Task: estimate the r2SCAN result for Ti<sub>3</sub>Hf<sub>3</sub>N<sub>8</sub> [#44].
Answer: calculated smallest direct gap 1.209 eV

Q: What does BLYP+D3 give for Cu<sub>2</sub>InAlS<sub>4</sub> [#82]?
A: The calculated smallest direct gap is 0.940 eV.

Q: What does vdW-DF-C09 give for GST-124 [#160] (ε_[1-100] = +1.5%, uniaxial) (remark: doubtful: the gap is so narrow that the bands may be crossed or inverted)?
A: The calculated smallest direct gap is 0.226 eV.

Task: estimate the GW (G0W0@PBE) result for PbSnI<sub>6</sub> [#146].
Answer: calculated smallest direct gap 1.482 eV

Q: What does LDA give for CaSrTi<sub>2</sub>O<sub>6</sub> [#123]?
A: The calculated smallest direct gap is 1.980 eV.

Q: What does PBE give for GeSiO4 [I-4] (-1% uniaxial strain along [100])?
A: The calculated smallest direct gap is 4.666 eV.

Q: What does LDA give for strontium hydride fluoride [#216] (-0.75% (001) biaxial strain)?
A: The calculated smallest direct gap is 4.340 eV.

Task: estimate the LAK result for B<sub>5</sub>P<sub>3</sub>As<sub>2</sub> [#44].
Answer: calculated smallest direct gap 1.774 eV

Task: estimate the HSE06@PBE result for MgZnO2 [R-3m] (+1.2% biaxial strain in the (0001) plane).
Answer: calculated smallest direct gap 4.710 eV
Experimentally, MgZnO2 (alloy, P63mc) has a band gap of 4.5 eV (film).

Q: What does rev-vdW-DF2 give for CdSnO<sub>2</sub> [#99] (under 4.5 GPa)?
A: The calculated smallest direct gap is 1.034 eV.

Q: What does PBEsol0 give for Ga4ScAlN6 [Cm] (-3.6% uniaxial strain along [001])?
A: The calculated smallest direct gap is 4.377 eV.

Q: What does PBE give for CsCu2Br3 [Cmcm] (-1.2% biaxial strain in the (001) plane)?
A: The calculated smallest direct gap is 1.701 eV.
When unstrained CsCu2Br3 (Cmcm) is measured, the optical gap is 3.89 eV (powder, photoluminescence excitation peak at room temperature).

Task: estimate the GW (G0W0@PBEsol) result for SiC [P3m1] (+1.2% biaxial strain in the (10-10) plane).
Answer: calculated smallest direct gap 3.761 eV
As measured, unstrained SiC (3C, F-43m) has a smallest direct gap of 6.0 eV (298 K).

Q: What does PBE+D3(BJ) give for In5P4As [R3m] (+3% biaxial strain in the (0001) plane) (remark: doubtful: the gap is so narrow that the bands may be crossed or inverted)?
A: The calculated smallest direct gap is 0.122 eV.

Q: What does HSE06@PBE give for thallium fluorosilicate [#225]?
A: The calculated smallest direct gap is 6.032 eV.

Q: What does PBE give for La2ScAlO6 [P4/mmm]?
A: The calculated smallest direct gap is 2.799 eV.

Task: estimate the GW (G0W0@PBE) result for lanthanum yttriate [#156].
Answer: calculated smallest direct gap 6.179 eV

Q: What does SCAN give for ZB indium monophosphide?
A: The calculated smallest direct gap is 0.992 eV.
Experimentally, it has a band gap of 1.35 eV (300 K).

Task: estimate the mBJ result for Sr2PbSnO6 [I4/m].
Answer: calculated smallest direct gap 1.619 eV

Task: estimate the HSE03 result for Sr<sub>2</sub>ZrTiO<sub>6</sub> [#99].
Answer: calculated smallest direct gap 3.653 eV

Task: estimate the HSE06@PBE result for thallous chloride [#225] (ε_[001] = +0.75%, uniaxial).
Answer: calculated smallest direct gap 3.304 eV
As measured, unstrained TlCl (CsCl structure, Pm-3m) has a smallest direct gap of 3.41 eV (4.2 K, X6+ to X6-).

Task: estimate the PBE result for LiHAs2O6 [R32].
Answer: calculated smallest direct gap 0.936 eV

Q: What does WC give for cubic SrTiO3 [Pm-3m]?
A: The calculated smallest direct gap is 2.201 eV.
When it is measured, the smallest direct gap is 3.75 eV (cubic perovskite, Γ-Γ).

Task: estimate the GW (G0W0@PBE) result for ST12 carbon.
Answer: calculated smallest direct gap 6.907 eV
Measurements on C (diamond, Fd-3m) find a smallest direct gap of 7.3 eV (Γ25'v to Γ15c).

Task: estimate the LDA result for cubic perovskite caesium cadmium fluoride [#221] (+1% (001) biaxial strain).
Answer: calculated smallest direct gap 3.942 eV

Q: What does HSE06@PBE give for NaLiGe<sub>2</sub> [#15]?
A: The calculated smallest direct gap is 0.986 eV.

Task: estimate the HSEsol result for PbGeO<sub>2</sub> [#8] (cell parameters taken from SnGeO<sub>2</sub>).
Answer: calculated smallest direct gap 2.281 eV

Q: What does HSEsol give for Cs2SnI6 [Fm-3m] (+1.5% biaxial strain in the (001) plane, other dimensions held)?
A: The calculated smallest direct gap is 0.721 eV.

Q: What does HSE06@PBE give for an atomically thin sheet of arsenous iodide (+2% in-plane biaxial strain)?
A: The calculated smallest direct gap is 3.000 eV.

Q: What does HSE06@PBE give for silicon(IV) oxide [#12]?
A: The calculated smallest direct gap is 7.863 eV.
Experiment gives SiO2 (P42/mnm) an optical gap of 8.75 eV (single crystal, 290 K, optical absorption threshold).

Task: estimate the PBE result for Mg<sub>3</sub>Al<sub>2</sub>N<sub>4</sub> [#15] (+1% (100) biaxial strain).
Answer: calculated smallest direct gap 2.592 eV

Q: What does GLLB-SC give for Mo<sub>2</sub>SeTe<sub>3</sub> [#156] (+1.6% strain along [0001], no Poisson relaxation)?
A: The calculated smallest direct gap is 1.135 eV.